Calculated properties

Ge_As in orthorhombic Rb2SnAs2 in Ibam, #72 (1-in-12 replacement) was studied in DFT-HSE06, where its computed maximum bandgap in the neighbourhood of the Fermi energy equals 1.109 eV, its computed electronic gap between occupied and empty levels equals 1.109 eV, its cell spin magnetic moment equals 1 μ_B and its maximum local spin moment equals 0.361 μ_B. Within DFT-HSE06, Pd_Zr in tetragonal barium zirconium oxide in I4/mcm, #140 (1-in-6 replacement) is found to have a computed maximum bandgap in the neighbourhood of the Fermi energy of 2.635 eV and a computed electronic gap between occupied and empty levels of 2.635 eV. Experimentally, undoped BaZrO3 (cubic perovskite, Pm-3m) has a band gap of 4.8 eV (powder, UV-visible spectroscopy). Neutral As_In (site 1 of 3) in triclinic In3Al3P5As in P1, #1 (simulation box of 24 atoms) was studied in RS-DDH, where its computed maximum bandgap in the neighbourhood of the Fermi energy equals 0.603 eV and its computed electronic gap between occupied and empty levels equals 0.603 eV. Within DD-RSH-CAM, Cd5HgS6 in P2 is found to have a computed maximum bandgap in the neighbourhood of the Fermi energy of 2.072 eV and a computed electronic gap between occupied and empty levels of 2.072 eV. Within HSE06+D3, As_S in monoclinic SiSSe in C2/m, #12 (x_As = 25%) is found to have a computed maximum bandgap in the neighbourhood of the Fermi energy of 1.598 eV, a computed electronic gap between occupied and empty levels of 1.598 eV, a cell spin magnetic moment of 1 μ_B and a maximum local spin moment of 0.379 μ_B. I_Se (next to 3 Sn) in a sheet of Sn3TeSe8 (1-in-24 replacement) was studied in DFT-r2SCAN, where its computed maximum bandgap in the neighbourhood of the Fermi energy equals 0.537 eV and its computed electronic gap between occupied and empty levels equals 0.000 eV. Within DFT-HSE06, Ru_Si in β-distrontium silicate in P2_1/c, #14 (1-in-4 replacement) (remark: doubtful) is found to have a computed maximum bandgap in the neighbourhood of the Fermi energy of 2.692 eV. Within DFT-HSE06, a neutral Zn-on-Te antisite in CdZnSeTe in R3m (28-atom cell) is found to have a computed maximum bandgap in the neighbourhood of the Fermi energy of 0.746 eV and a computed electronic gap between occupied and empty levels of 0.746 eV. A neutral Al vacancy (site 1 of 2) in InAlO3 in R3 (40-atom cell) was studied in DFT-PBEsol, where its computed maximum bandgap in the neighbourhood of the Fermi energy equals 2.288 eV and its computed electronic gap between occupied and empty levels equals 0.000 eV. Within B3PW91, In5Al3Sb8 in Amm2 is found to have a computed maximum bandgap in the neighbourhood of the Fermi energy of 1.171 eV and a computed electronic gap between occupied and empty levels of 1.171 eV. Within r2SCAN+D3(BJ)-ATM, sphalerite (zinc(II) sulfide) is found to have a computed maximum bandgap in the neighbourhood of the Fermi energy of 2.752 eV and a computed electronic gap between occupied and empty levels of 2.752 eV. In the lab, it shows a band gap of 3.68 eV (zincblende, 300 K). C_P (next to 1 Ga and 3 In) in orthorhombic InGa2P3 in Pmn2_1, #31 (1-in-12 replacement) was studied in OFR2, where its computed maximum bandgap in the neighbourhood of the Fermi energy equals 1.147 eV and its computed electronic gap between occupied and empty levels equals 0.000 eV. Within DFT-PBEsol, Ca_Mg (site 3 of 3) in monoclinic Mg5P8 in C2/m, #12 (1-in-10 replacement) is found to have a computed maximum bandgap in the neighbourhood of the Fermi energy of 0.514 eV and a computed electronic gap between occupied and empty levels of 0.514 eV. Within DD-RSH-CAM, Ca2Al2O5 in Ima2 is found to have a computed maximum bandgap in the neighbourhood of the Fermi energy of 7.230 eV and a computed electronic gap between occupied and empty levels of 7.230 eV. Within DFT-HSE06, In substituting for Al (6-fold site) in Al2SiO5 in Pnnm (1 in 8) is found to have a computed maximum bandgap in the neighbourhood of the Fermi energy of 6.235 eV and a computed electronic gap between occupied and empty levels of 6.235 eV. When undoped Al2SiO5 (andalusite, Pnnm) is measured, the band gap is 9.2 eV (300 K, normal-incidence specular reflectance). 8H-SiC in P63mc was studied in rSCAN, where its computed maximum bandgap in the neighbourhood of the Fermi energy equals 2.150 eV and its computed electronic gap between occupied and empty levels equals 2.150 eV. When it is measured, the band gap is 2.8 eV (8-layer polytype, optical).